## La₂ZrSe₅ (lanthanum zirconium selenide) (Pnma)
r2SCAN+rVV10 results
cell volume per atom: 24.8 Å3/atom

## LiZnNbO4 (Imma)
r2SCANh results
cell volume per atom: 10.9 Å3/atom
measured: LiZnNbO4 (P4122): volume 11.07 Å³/atom (293 K, diffraction)